Calculated properties

Q: What does evGW@r2SCAN give for tungsten diselenide (WSe2) [#187] (at 2 GPa)?
A: The computed minimum direct energy gap is 2.403 eV.
Experimentally, WSe2 (2H, P63/mmc) at ambient pressure has a smallest direct gap of 1.78 eV (single crystal, 117 K, A exciton series limit, n = 2 to 5, thickness above 200 nm, exciton absorption series).

Task: estimate the rVV10 result for C4H5BrN2O [P-1] (-2% biaxial strain in the (001) plane).
Answer: harmonic average of the effective mass of holes over crystal directions 3.014 m0, strain energy per atom 0.773 meV per atom and average in-plane stress (tensile positive) -0.591 GPa

Q: What does r²SCAN give for YCo2Si2 [I4/mmm]?
A: The density of electronic states g(E) within roughly 0.4 eV on either side of the Fermi level is 0.511 states/eV per atom.

Task: estimate the r2SCAN+D3(BJ) result for C2H6N10O2 [#2] (+1% biaxial strain in the (001) plane) (remark: doubtful).
Answer: conduction-band effective mass 4.92 m0

Task: estimate the PBEsol result for RuCo2Ni2Si10 [R3m] (at 3 GPa).
Answer: density of electronic states g(E) within roughly 0.4 eV on either side of the Fermi level 0.274 states/eV per atom

Task: estimate the PET-OMat-S (machine-learned potential) result for In2Ga2PSb3 [#115].
Answer: min. optical phonon freq. at Γ (imag. as negative) 41.35 cm⁻¹

Q: What does HSE06 give for LaAgGa [#194] (remark: without LO-TO splitting)?
A: The highest-frequency Γ mode without LO–TO splitting is 168 cm⁻¹.

Q: What does AM05 give for Co6BGa2 [#189] (spins ferromagnetic)?
A: The computed bandgap is 0.00 eV.

Task: estimate the PET-OMAD-S (machine-learned potential) result for Ta4ZnGaC2 [#187].
Answer: min. optical phonon freq. at Γ (imag. as negative) 55.46 cm⁻¹

Task: estimate the r²SCAN result for cubic ScPb2TaO6 [Fm-3m].
Answer: formation energy per atom -2.58 eV/atom

Q: What does PBEsol give for LiVRuSi [#216] (on the lattice of LiTaRuSi)?
A: The bulk modulus B is 123 GPa.

Task: estimate the r²SCAN result for Au2Ag6Bi [#71].
Answer: modulus of rigidity (Hill average) 22.23 GPa, Young's modulus E in the Hill approximation 61.91 GPa, ν_H 0.392, longitudinal wave velocity of the polycrystalline aggregate 3.198 km/s, polycrystalline transverse sound velocity 1.346 km/s and θ_D^el 170.5 K

Q: What does HSE06 give for Fe4C2AsSe [#187] (remark: doubtful: it relaxed to a cell whose proportions differ from the given one's by over 8%)?
A: The magnetization M is 1.41 Bohr magnetons per atom.

Q: What does r²SCAN give for Mo4IrRhAl6 [#164]?
A: The density of electronic states g(E) within roughly 0.4 eV on either side of the Fermi level is 0.475 states/eV per atom.

Q: What does MACE-MPA-0 (machine-learned potential) give for LaRuC2 [Cmcm]?
A: The modulus of rigidity (Hill average) is 56.11 GPa, the Young's modulus E in the Hill approximation is 152.1 GPa, the ν_H is 0.355, the longitudinal wave velocity of the polycrystalline aggregate is 5.758 km/s, the polycrystalline transverse sound velocity is 2.727 km/s and the θ_D^el is 374.4 K.

Task: estimate the HSE06 result for Ca2Pt2Zn [#71].
Answer: formation energy per atom -0.94 eV/atom

Q: What does MACE-MPA-0 (machine-learned potential) give for Hf3Fe [#62]?
A: The min. optical phonon freq. at Γ (imag. as negative) is 41.68 cm⁻¹.

Task: estimate the PBEsol result for Co5Ag3 [#156] (spins ferromagnetic).
Answer: density of electronic states g(E) within roughly 0.2 eV on either side of the Fermi level 0.841 states/eV per atom, near-E_F spin polarization -62.78 % and highest spin magnetic moment among all atomic sites 1.759 μ_B

Task: estimate the r2SCAN-L result for TiTa4Re5 [#123].
Answer: cell volume per atom 16.1 Å³ per atom

Task: estimate the HSE06 result for HfZrSi2As2 [P4mm] (on the lattice of HfZrGe2As2).
Answer: computed bandgap 0.00 eV

Task: estimate the HSE06 result for defect chalcopyrite manganese gallium selenide (+0.5% uniaxial strain along [001]).
Answer: highest spin magnetic moment among all atomic sites 4.493 μ_B, median of the optical transition energies 6.351 eV, strain energy per atom 0.071 meV per atom and uniaxial stress (+ tensile, − compressive) 0.161 GPa
When unstrained MnGa2Se4 (I-4) is measured, the ordered moment is 4.8 μB (for Mn, neutron powder diffraction at 4.2 and 3 K).

Task: estimate the r²SCAN result for Zr2IrRu3 [#166] (-0.75% biaxial strain in the (0001) plane).
Answer: strain energy per atom 2.428 meV per atom and average in-plane stress (tensile positive) -3.139 GPa

Q: What does HSE06 give for Ca2Au4GaGe3 [#115] (at 4 GPa)?
A: The computed bandgap is 0.00 eV.

Task: estimate the r2SCAN+rVV10+SOC result for aluminum oxybromide (AlOBr) [#59].
Answer: cell volume per atom 16.4 Å³ per atom

Q: What does LDA give for ZnIrBr6 [#143]?
A: The density of electronic states g(E) within roughly 0.4 eV on either side of the Fermi level is 0.603 states/eV per atom.

Task: estimate the LDA result for VTe2 [R3m] (at 0.5 GPa).
Answer: magnetization M 0.25 Bohr magnetons per atom

Q: What does MS2 give for Al3S2 [#166]?
A: The formation energy per atom is -0.42 eV/atom.

Q: What does PBEsol give for RuCo4NiIn2 [#166]?
A: The cell volume per atom is 13.0 Å³ per atom.

Q: What does PBEsol give for ZrNiCuSi2 [#119]?
A: The cell volume per atom is 13.7 Å³ per atom.

Q: What does LDA give for Sb2S2Se [#166]?
A: The computed minimum direct energy gap is 0.547 eV.
When Sb2S2Se (alloy, Pnma) is measured, the band gap is 1.42 eV (film, optical transmission).

Task: estimate the r²SCAN result for Zn3Hg2S4Te [#44] (-1.6% biaxial strain in the (001) plane).
Answer: first-shell Te bond distance (max.) 2.781 Å and perpendicular strain ε_⊥ along the (001) normal 2.109 %

Q: What does PBEsol give for Mn5CoNi [R3m] (+2% biaxial strain in the (0001) plane)?
A: The density of electronic states g(E) within roughly 0.2 eV on either side of the Fermi level is 1.484 states/eV per atom, the strain energy per atom is 15.12 meV per atom and the average in-plane stress (tensile positive) is 11.29 GPa.